Calculated properties

rev-vdW-DF2 predicts that a rock-salt potassium hydride(1 1 0) slab (15.9 Å thin film) has a theoretical band gap of 2.2 eV. r2SCAN predicts that Sr3Zr2Nb2O12 [No. 166] has a theoretical band gap of 2.7 eV. In experiments on NaBiS2 (alloy, Fm-3m), the band gap is 1.4 eV (nanostructure, optical absorption). HSE06@PBE predicts that sodium bismuth sulfide [No. 166] has a theoretical band gap of 2.1 eV. Measurements on GaTe0.5Se0.5 (alloy, monoclinic, C2/m) find a band gap of 1.8 eV (nanostructure, photoluminescence). PBE0@PBE gives a sheet of Ga2TeSe [Cm] (1 layer) a theoretical band gap of 2.9 eV. rSCAN predicts that InGaAlAs3 [No. 6] has a theoretical band gap of 0.9 eV. PBE gives the (11-20) surface of PtZnSn2 [P-3m1] (8.8 Å film) a theoretical band gap of 0.0 eV. Measurements on bulk ScN (rock salt, Fm-3m) find a band gap of 1.2 eV (ARPES). PBEsol gives a layered hexagonal scandium nitride(11-20) slab (5.5 Å thin film) a theoretical band gap of 1.0 eV. PBE predicts that a PdNiGe2(1 0 0) slab [No. 31] (3.6 Å thin film) has a theoretical band gap of 0.0 eV. In the lab, CsI3 (Pnma) shows a band gap of 1.79 eV (single crystal). r2SCAN predicts that CsI3 [Pnma] has a theoretical band gap of 2.1 eV. As measured, BAs (F-43m) has a band gap of 1.82 eV (cubic (zinc blende), single crystal, 300 K, UV-visible absorption). HSE06@PBE predicts that cubic boron arsenide [No. 216] has a theoretical band gap of 1.8 eV. SCAN predicts that anhydrite-type NaO4Cl has a theoretical band gap of 6.7 eV. PBEsol+U gives MgZnCdO3 [No. 8] a theoretical band gap of 0.8 eV. PBE+D3 predicts that CuPt-ordered Ga0.5Al0.5As [No. 160] has a theoretical band gap of 0.8 eV. LDA predicts that HfMoN2 [Pnnm] has a theoretical band gap of 0.0 eV. When InSe (phase not stated) is measured, the band gap is 1.2 eV. LDA predicts that monoclinic indium monoselenide [No. 12] has a theoretical band gap of 0.9 eV. In the lab, Si0.5Ge0.5 (alloy, amorphous) shows an optical gap of 1.45 eV (film, hydrogenated a-Si,Ge:H, about 50 at.% Ge, glow discharge, Tauc plot). PBEsol0 predicts that zinc-blende Si0.5Ge0.5 has a theoretical band gap of 1.7 eV. r2SCAN predicts that LaY2LuO6 [No. 156] has a theoretical band gap of 4.5 eV. PBE gives a hexagonal-diamond germanium(11-20) slab [No. 194] (film thickness: 10.0 Å, termination: H) a theoretical band gap of 1.0 eV. WC gives a (110)-oriented film of AuInSn2 (≈7-Å-thick layer with the outermost In substituted by Cu, indices in the ordered crystal's lattice basis) a theoretical band gap of 0.0 eV. PBE predicts that a hexagonal tungsten mononitride(11-20) slab [No. 187] (8.6 Å thin film) has a theoretical band gap of 0.0 eV. PBE+D3(BJ) predicts that AgInSn [No. 8] has a theoretical band gap of 0.0 eV. As measured, GaSe (P63/mmc) has a band gap of 3.5 eV (film, doped, 1 layer, 77 K, scanning tunnelling spectroscopy). HSE06@PBE gives a sheet of β-GaSe [P63/mmc] (1 layer) a theoretical band gap of 2.8 eV. HSE06+D3(BJ)-ATM predicts that ordered In0.75Ga0.25S [No. 6] has a theoretical band gap of 1.6 eV. revPBE gives Pt3NiSi4 [Pm] a theoretical band gap of 0.0 eV. HSE06@PBE gives Cs2PdI6 [No. 139] a theoretical band gap of 1.3 eV. HSE06 predicts that a sheet of Ge4SeS3 has a theoretical band gap of 2.1 eV. HSE06 predicts that an ultrathin sheet of TiZr2S6 has a theoretical band gap of 1.4 eV. HSE06@PBE gives an orthorhombic tantalum(V) nitride(0 1 0) slab (10.2 Å thin film) a theoretical band gap of 2.6 eV. GW (G0W0 from PBE) predicts that In2Ga2ScAlN6 [No. 1] has a theoretical band gap of 3.0 eV. PBEsol predicts that an In2GaNAs2(1 0 0) slab [No. 44] (5.8 Å thin film) has a theoretical band gap of 0.6 eV. As measured, TiFe (Pm-3m) has a band gap of 0 eV (CsCl type, a metal, no gap). PBEsol predicts that TiFe [No. 221] has a theoretical band gap of 0.0 eV. In the lab, PdSeO3 (P21/m) shows an optical gap of 2.71 eV (nanostructure, 2 layers, UV-vis absorption). HSE06@PBE predicts that an ultrathin sheet of palladium selenite [No. 11] (number of layers: 2) has a theoretical band gap of 2.5 eV.